Computed values

Calculations on Sn2IrMg (space group Cmcm) with PET-OMat-S (machine-learned potential) yield a lowest optical phonon at the zone centre (negative if imaginary) of 73.45 cm⁻¹.
With r²SCAN, we obtain for Ni2Mo (space group P6/mmm) a formation energy of -0.02 eV/atom.
Calculations on C4Cl3CoO4Ge (space group R3) with r2SCAN+D3(BJ) yield an electron effective mass of 2.59 m_e.
With DFT-LDA, we obtain for Al2Tl2Se3Te (space group Pm) a calculated smallest direct gap of 0.465 eV.
With PET-OMat-S (machine-learned potential), we obtain for CoAg2CuSn4 (space group P3m1) a shear modulus (Hill average) of 17.72 GPa, a Young's modulus (Hill average) of 49.03 GPa, an elastic constant C11 of 88.35 GPa, an elastic constant C12 of 71.25 GPa, an elastic constant C13 of 54.61 GPa and an elastic constant C33 of 93.98 GPa.
With SOGGA, we obtain for AlAuCo (space group F-43m) (remark: not the ground state) a volume of 16.5 Å³/atom.
Calculations on AlCr2TiC2 (space group P63/mmc) (+2% strain along [0001], no Poisson relaxation) with HISS yield a magnetic moment of 0.79 μB/atom.
With HSE, we obtain for B2Al6N4Sb3As (space group Cm) (remark: doubtful: it includes the strain energy of another functional's geometry) a formation energy of -0.04 eV/atom.
With GGA-PBEsol, we obtain for TaSrB4 (space group P6/mmm) a calculated band gap of 0.00 eV.
Calculations on W2P3 (space group C2/m) with PET-OMat-S (machine-learned potential) yield a shear modulus (Hill average) of 98.90 GPa, a Young's modulus (Hill average) of 235.5 GPa, a Poisson's ratio (Hill average) of 0.190, a longitudinal speed of sound in a polycrystal of 5.141 km/s, a transverse speed of sound in a polycrystal of 3.179 km/s and an elastic Debye temperature of 417.5 K.
Calculations on C3H20Cl2N2O5Pt (space group P-1) with r2SCAN+rVV10 yield a volume of 8.8 Å³/atom. In the lab, C3H20Cl2N2O5Pt (P-1) shows a volume of 9.32 Å³/atom (150 K, diffraction).
With GGA-PBEsol, we obtain for ZnCdAu2 (space group P4/mmm) (relaxed from P4/mmm) a volume of 16.8 Å³/atom.